First-principles data

Calculations on B2CPu (space group R-3m, no. 166) (+4.5% biaxial (10-10) strain at constant perpendicular cell length) with r2SCAN yield a magnetic moment of 1.20 μB per atom.
With PBEsol, we obtain for HfNb2Ni4Si8Ta (space group I4mm, no. 107) (ferromagnetic order) a magnetic moment of 0.03 μB per atom.
With HSE06, we obtain for In3O6V (space group R3, no. 146) (ferromagnetic (10-10) sheets with alternating magnetization) a magnetic moment of 0.00 μB per atom.
With PBEsol, we obtain for Ni2Fe (space group P2/m) (+5.4% shear strain between [010] and [001]) a magnetic moment of 1.28 μB per atom. As measured, unstrained Ni2Fe (alloy, Fm-3m) has a saturation moment per atom of 1.444 μB (2 K, SQUID).
Calculations on K2Ni2O3 (space group P43212, no. 96) with PBE+U yield a magnetic moment of 0.00 μB per atom.
Calculations on FeIr2Zn (space group P4/mmm, no. 123) (+3% biaxial (001) strain at constant perpendicular cell length) with optB88-vdW yield a magnetic moment of 0.00 μB per atom.
Calculations on Co2Mn3Ni4Pt3 (space group P2/m, no. 10) (shear strain of +1.12% between the [100] and [010] directions) with vdW-DF2 yield a magnetic moment of 1.32 μB per atom.
Calculations on Co3Ga2Ni3 (space group Pmmm, no. 47) ((001) in-plane biaxial strain of +1.2%) with HSE06 (remark: doubtful: it relaxed to a cell whose proportions differ from the given one's by over 8%) yield a magnetic moment of 0.86 μB per atom.
Calculations on AlO4VZn (space group Imma, no. 74) (ferromagnetic (110) sheets with alternating magnetization) with HSE06 yield a magnetic moment of 0.00 μB per atom.
Calculations on GaMn2Nb (space group Fm-3m, no. 225) (ferromagnetic (110) sheets with alternating magnetization) with MVS yield a magnetic moment of 0.00 μB per atom.
With PBEsol+SOC, we obtain for FeMn4Ni4Pt (space group P4/m, no. 83) a magnetic moment of 2.04 μB per atom.
With rMS-RPBEl, we obtain for Fe4N3 (space group I4/mmm, no. 139) (ferromagnetic (110) sheets with alternating magnetization) (remark: doubtful: the run may have ended in a false, metastable or unconverged electronic or spin state) a magnetic moment of 0.28 μB per atom.
With PBE+U, we obtain for EuIr4Rh4Co4 (space group I4/mmm) a magnetic moment of 0.27 μB per atom.
Calculations on CaCr2S4 (space group P2/m, no. 10) (120° spin-spiral state) with AM05 yield a magnetic moment of 0.00 μB per atom.
With r2SCAN+D3(BJ), we obtain for F6IrNO2 (space group Cmmm, no. 65) a magnetic moment of 0.20 μB per atom.
With r2SCAN, we obtain for AlCo3RuTi3 (space group C2221, no. 20) (shear strain of +4.5% between the [100] and [010] directions) a magnetic moment of 0.25 μB per atom.
With LDA+U, we obtain for KRbMnF5 (space group Pmmm) a magnetic moment of 0.50 μB per atom.
Calculations on CoTa (space group Pm-3m) with r2SCAN (remark: not the ground state) yield a magnetic moment of 0.92 μB per atom.
Calculations on As3Gd2Ir4Mn (space group P-4m2, no. 115) with LDA+U yield a magnetic moment of 1.58 μB per atom.
With PBEsol+SOC, we obtain for Al2FeMn2Ti2V (space group P-4m2, no. 115) (remark: doubtful) a magnetic moment of 0.65 μB per atom.
Calculations on Co5FePd (space group R3m, no. 160) (-2.4% axial strain along [11-20] at fixed cross-section) with r2SCAN yield a magnetic moment of 1.72 μB per atom.
Calculations on Co2CrGaO6 (space group R3) with PBEsol+SOC yield a magnetic moment of 0.30 μB per atom.
Calculations on Mn4Co5 (space group I4/mmm) with optB88-vdW yield a magnetic moment of 2.26 μB per atom.
With PBEsol, we obtain for CoCu3 (space group Pm-3m, no. 221) (↑↑ spin arrangement) a magnetic moment of 0.29 μB per atom.
With r2SCAN, we obtain for Co3FeSc2 (space group R-3m, no. 166) ((0001) in-plane biaxial strain of +1.6%) a magnetic moment of 0.85 μB per atom.
Calculations on CrO8TeY2 (space group Cmmm, no. 65) with SOGGA11 yield a magnetic moment of 0.17 μB per atom.
Calculations on FeNi3Pd3Pt (space group Pmm2, no. 25) with GAM yield a magnetic moment of 0.84 μB per atom.
Calculations on CrN2W (space group Cm, no. 8) ((001) in-plane biaxial strain of -2.25%) with HSE06 yield a magnetic moment of 0.00 μB per atom.
With r2SCAN, we obtain for CeCu2LaSn2 (space group P-6m2, no. 187) a magnetic moment of 0.18 μB per atom.
With vdW-DF2, we obtain for CoGeRh2 (space group I4/mmm, no. 139) a magnetic moment of 0.53 μB per atom.
With r2SCAN, we obtain for TiTa4Fe5 (space group P4/mmm) (-2.4% biaxial strain in the (001) plane) a magnetic moment of 0.38 μB per atom.
Calculations on ScMnGe (space group Pnma) with optPBE-vdW (remark: not the ground state) yield a magnetic moment of 0.74 μB per atom.